DFT results

Compound	Symmetry	System	Method	Volume per atom [Å3/atom]	measured
calcium titanate-type MgAl2O4	-	+2.25% axial strain in the [100] direction	PET-OMAD-S (machine-learned potential)	8.7	unstrained MgAl2O4 (Fd-3m): volume 9.42 Å³/atom (diffraction)
Au2AgZn	No. 123	under 6 GPa	DFT (r2SCAN)	15.8	-